Simulation summary

DFT (r2SCAN) gives Rh$_{3}$TiZr$_{2}$ [#123] a V/N of 16.6 A^3/atom.

r²SCAN+rVV10 gives Hg$_{2}$Te$_{3}$Zn [#9] a V/N of 32.4 A^3/atom.

DFT (r2SCAN) gives P$_{4}$SeY$_{5}$ [#71] a V/N of 23.1 A^3/atom.

r²SCANh predicts that Mo$_{8}$O$_{48}$OsSc$_{15}$ [#42] has a V/N of 11.6 A^3/atom.

DFT (r2SCAN) predicts that KAs [P212121] has a V/N of 31.3 A^3/atom. When it is measured, the volume is 31.13 Å³/atom (293 K, diffraction).

DFT (r2SCAN) predicts that In$_{2}$La$_{6}$O [#225] has a V/N of 30.1 A^3/atom.

DFT (r2SCAN) predicts that CuFeGa [#129] has a V/N of 12.4 A^3/atom.

r²SCAN+rVV10 gives Ba$_{2}$O$_{7}$Sb$_{2}$ [#74] a V/N of 14.7 A^3/atom.

hybrid DFT (HSE06) predicts that ordered LiMg$_{0.5}$Cd$_{0.5}$As [#115] has a V/N of 20.1 A^3/atom.

DFT (r2SCAN) gives Ba$_{3}$HfO$_{15}$Ta$_{4}$ [#127] a V/N of 14.0 A^3/atom.

DFT (PBEsol) gives Co$_{3}$Ga$_{2}$Ta [#164] a V/N of 12.3 A^3/atom.

r²SCAN+rVV10 predicts that NiRb$_{2}$Se$_{4}$Ta [#15] has a V/N of 30.0 A^3/atom.

r²SCAN+rVV10 predicts that Ag$_{2}$Nb$_{3}$ [#139] has a V/N of 17.5 A^3/atom.

DFT (r2SCAN) gives Er$_{2}$InNi$_{2}$ [#127] a V/N of 19.1 A^3/atom.

r²SCAN+rVV10 gives digallium pentatelluride [#87] a V/N of 31.5 A^3/atom.

r²SCAN+rVV10 predicts that In2SbSe [P4/mmm] has a V/N of 26.1 A^3/atom.

DFT (r2SCAN) predicts that Sr3CaSi2O8 [C2/c] has a V/N of 14.0 A^3/atom.

DFT (r2SCAN) gives Cu$_{16}$Fe$_{7}$MnSe$_{32}$Sn$_{8}$ [#121] a V/N of 23.1 A^3/atom.

DFT (r2SCAN) predicts that Co$_{2}$CuSi$_{4}$ [#166] (spin polarization neglected) has a V/N of 11.8 A^3/atom.

DFT (r2SCAN) gives MoSi15C16 [I-43m] a V/N of 10.6 A^3/atom.

r²SCAN+rVV10 predicts that BeIn$_{2}$Se$_{4}$ [#121] has a V/N of 25.7 A^3/atom.

r²SCAN+U gives F$_{16}$Mn$_{7}$ [#12] a V/N of 13.3 A^3/atom.

hybrid DFT (HSE06) gives Zn8PdSc15O32 [C2/m] a V/N of 11.9 A^3/atom.

DFT (r2SCAN) predicts that Li2HfF6 [P-31m] has a V/N of 10.8 A^3/atom. As measured, Li2HfF6 (P-31m) has a volume of 11.06 Å³/atom (293 K, diffraction).